{"compound": "KAl2NbO6", "space_group": "C2/c", "system": "(001) slab, 8.5 Å film", "method": "HISS+SOC", "theoretical E_gap [eV]": 5.07}
{"compound": "ZrSiC2", "space_group": "P3m1", "system": "neutral C vacancy (VC) (4-fold site), 36-atom cell", "method": "r2SCAN", "remark": "doubtful", "net magnetic moment of the simulation cell (spin only) [μ_B]": 0.296, "largest local spin magnetic moment μ_spin [μ_B]": 0.019}
{"compound": "Cu2MnSiS4", "space_group": "I-42m", "method": "HSE06", "directional harmonic mean hole mass ⟨1/mh*⟩⁻¹ [m₀]": 0.538, "largest local spin magnetic moment μ_spin [μ_B]": 4.374, "lab value": "Cu2MnSiS4 (Pmn21): ordered moment 4.1 μB (for Mn, 2 K, neutron powder diffraction)"}
{"compound": "MgZrPd", "space_group": "P31m", "system": "Nb substitutional on Zr (NbZr), 1 in 9", "method": "r2SCAN", "average DOS within approximately ±0.4 eV of the Fermi level [states/eV per atom]": 0.770}
{"compound": "CdMgZnO3", "space_group": "Cmc21", "method": "PBEsol+D3", "remark": "doubtful: it includes the strain energy of another functional's geometry", "formation energy [eV atom⁻¹]": -1.73}
{"compound": "double perovskite NaLa2RuO6", "system": "Li substitutional on Na (LiNa), 1 in 4", "method": "PBEsol", "remark": "not the ground state", "substitutional energy [eV]": -0.63}
{"compound": "Mg4Rh5Ge", "space_group": "P4/mmm", "system": "(110) slab, 8.6 Å film", "method": "r2SCAN+D3(BJ)-ATM+SOC", "average DOS within approximately ±0.2 eV of the Fermi level [states/eV per atom]": 0.667}
{"compound": "Ba2Pd3Ga4Sn", "space_group": "C222", "system": "Al substitutional on Ga (AlGa) (site 1 of 3), 1 in 12", "method": "rev-vdW-DF2", "remark": "doubtful: it includes the strain energy of another functional's geometry", "substitutional energy [eV]": -0.06}
{"compound": "cobalt phosphosulfide (CoPS)", "space_group": "Pmn21", "system": "(100) slab, 13.4 Å film", "method": "PBEsol", "work function Φ [eV]": 5.02}
{"compound": "Pd5Ag2Bi", "space_group": "C2/m", "system": "neutral antisite Pd on the Bi sublattice (PdBi), 32-atom cell, from the pure elements", "method": "LDA", "remark": "doubtful: it includes the strain energy of another functional's geometry", "formation energy [eV]": 1.53}
{"compound": "HfMn4In", "space_group": "F-43m", "system": "Ti substitutional on Hf (TiHf), 1 in 4", "method": "r2SCAN", "remark": "doubtful", "average DOS within approximately ±0.4 eV of the Fermi level [states/eV per atom]": 0.601, "spin polarisation in the vicinity of the Fermi level [%]": -5.42, "net magnetic moment of the simulation cell (spin only) [μ_B]": 51.9, "largest local spin magnetic moment μ_spin [μ_B]": 3.668}
{"compound": "Sc4Pd2CuIn", "space_group": "R-3m", "method": "HSE06", "remark": "doubtful: it includes the strain energy of another functional's geometry", "formation energy [eV atom⁻¹]": -0.72}
{"compound": "Ba2MgAu", "system": "(110) film, about 8 Å thick (on the ordered crystal's own axes), with Cu for the outermost Au", "method": "rev-vdW-DF2", "work function Φ [eV]": 2.66}
{"compound": "rubidium hydrosulfide (RbHS)", "space_group": "P21/m", "method": "PBEsol", "theoretical E_gap [eV]": 3.04}
{"compound": "MgPt8", "space_group": "I4/mmm", "system": "Ag substitutional on Pt (AgPt) (next to 1 Mg and 11 Pt), 1 in 24", "method": "r2SCAN", "average DOS within approximately ±0.4 eV of the Fermi level [states/eV per atom]": 0.930}
{"compound": "CaNi4Ga8", "space_group": "C2/m", "system": "Zn substitutional on Ni (ZnNi), 1 in 8", "method": "r2SCAN", "average DOS within approximately ±0.4 eV of the Fermi level [states/eV per atom]": 0.321}